[PBEsol] SnO2 (P3121), -0.5% biaxial strain in the (10-10) plane: strain energy = 0.037 meV/atom, avg. in-plane stress (+ = tension) = -0.066 GPa
[PW91] Na2Hg2CSe (P-6m2) (remark: doubtful: it relaxed to a cell whose proportions differ from the given one's by over 8%): average volume per atom = 24.2 Å^3/atom
[PBE] Heusler TaRu2Al, under 10 GPa pressure: lowest zone-center optical phonon frequency (negative if imaginary) = 184.8 cm^-1
[PBE] B2 AgZn: average volume per atom = 16.0 Å^3/atom; vs expt.: volume 15.72 Å³/atom (diffraction)
[WC] B1 scandium(III) nitride: average volume per atom = 11.1 Å^3/atom; vs expt.: volume 10.94 Å³/atom (diffraction)
[PW91] BiFeO3 (bismuth iron oxide) (P4mm, #99): highest spin magnetic moment among all atomic sites = 3.668 μ_B; vs expt.: BiFeO3 (R3c): ordered moment 3.8 μB (for Fe, approximate)
[r2SCAN] Y3AlN4 (Pm): conduction-band effective mass = 0.36 m₀
[rVV10] otavite (cadmium(II) carbonate), +3% isotropic strain within the (0001) plane: hole conductivity effective mass (directional harmonic mean) = 1.729 m₀, strain energy = 9.798 meV/atom, avg. in-plane stress (+ = tension) = 4.625 GPa
[PBE] Al6N5P (Cm, #8), -3% isotropic strain within the (001) plane: lattice parameter a = 11.62 Å, length of lattice vector b = 3.143 Å, c-axis lattice parameter = 7.836 Å, density = 3.144 g/cm^3, average nearest-neighbour interatomic distance = 1.923 Å, minimum first-shell coordination distance d_min of P = 2.172 Å
[HSEsol] Pt3S4Se2 (P-3m1, #164): theoretical minimum direct band gap = 1.151 eV
[LDA] BaAl4 (I4/mmm, #139), under 8 GPa pressure: theoretical electronic band gap = 0.00 eV
[PBE] Zr2Fe3Ge (P6_3/mmc, #194): E_form = -0.46 eV atom⁻¹
[PET-OMat-S+D3(BJ) (machine-learned potential)] TlGaSeTe (P-6m2, #187), ε_[1-100] = -0.75%, uniaxial: average volume per atom = 29.6 Å^3/atom
[SevenNet-l3i5 (machine-learned potential)] ZrTi6N7 (C2/m, #12): bulk elastic modulus = 283 GPa
[PBEsol] Cd4CCl4 (I4/mmm): hole conductivity effective mass (directional harmonic mean) = 1.265 m₀
[PBE] Bi2FeAlO6 (R3, #146) (remark: not the ground state; doubtful): theoretical electronic band gap = 0.93 eV
[MACE-MPA-0 (machine-learned potential)] HfSiC2 (P6_3mc, #186): shear modulus (VRH average) = 26.42 GPa, E_VRH = 74.98 GPa, elastic tensor component C11 = 196.2 GPa, elastic tensor component C12 = 128.9 GPa, elastic tensor component C13 = 113.3 GPa, elastic tensor component C33 = 303.8 GPa
[r2SCAN] Sn2GeSi3N8 (Pm, #6), ε_[001] = -2.4%, uniaxial: lattice parameter a = 7.909 Å, length of lattice vector b = 3.101 Å, c-axis lattice parameter = 7.766 Å, density = 4.908 g/cm^3, average nearest-neighbour interatomic distance = 1.805 Å, minimum first-shell coordination distance d_min of N = 1.725 Å
[PBE] Cu2InGaO4 (P-3m1, #164), +0.8% isotropic strain within the (10-10) plane (remark: without LO-TO splitting): highest Γ-point phonon frequency = 674 cm^-1
[PBEsol] MgZnO2 (I-42d, #122), +0.5% isotropic strain within the (100) plane: theoretical minimum direct band gap = 1.938 eV; vs expt.: MgZnO2 (alloy, P63mc): band gap 4.5 eV (film)
[SevenNet-l3i5 (machine-learned potential)] AuCu9Ga2 (P3m1, #156): lowest zone-center optical phonon frequency (negative if imaginary) = 20.12 cm^-1
[r2SCAN] LiLaV3O8 (P3, #143): highest spin magnetic moment among all atomic sites = 1.010 μ_B
[r2SCAN] NiSi2 (Fm-3m), +1.5% uniaxial strain along [001]: N(E) within ~0.2 eV of EF = 0.273 states/eV per atom, average Fermi velocity = 6.721 10⁵ m/s, strain energy = 0.745 meV/atom, uniaxial stress (+ tensile, − compressive) = 1.401 GPa
[PBEsol] HfSSe, ultrathin sheet, -1% in-plane biaxial strain: CBM depth below vacuum = 5.17 eV
[PBE] GeSi2O6 (C2), +1% biaxial strain in the (001) plane: strain energy = 0.444 meV/atom, avg. in-plane stress (+ = tension) = 0.800 GPa
[PBEsol] CdMnZnS3 (Imm2, #44), +1.5% isotropic strain within the (001) plane: average volume per atom = 21.3 Å^3/atom
[HSE06] Sc4Y3N7 (C2/m, #12), at the lattice parameters of Sc4In3N7: theoretical minimum direct band gap = 1.434 eV
[MACE-MPA-0 (machine-learned potential)] BaSrZrSnO6 (F-43m, #216): average volume per atom = 14.6 Å^3/atom
[PBEsol+D3] In4Se3S (P3m1, #156), +6.75% [11-20]/[0001] shear strain: theoretical electronic band gap = 0.39 eV
[PBE] ZnHgS2 (P-4m2), +1.5% uniaxial strain along [100] (remark: without LO-TO splitting): highest Γ-point phonon frequency = 287 cm^-1
[PBEsol] W3MoS8, ultrathin sheet, uniaxial ΔL/L0 = +2% along the in-plane direction orthogonal to a shortest lattice vector: average nearest-neighbour interatomic distance = 2.397 Å, vertical height h between the lowest and highest atoms = 3.114 Å, minimum first-shell coordination distance d_min of Mo = 2.397 Å, maximum first-shell bond length around molybdenum = 2.415 Å, in-plane lateral strain = -0.396 %
[GFN1-xTB (tight binding)] CSi2 (Imm2, #44): lowest zone-center optical phonon frequency (negative if imaginary) = 181.6 cm^-1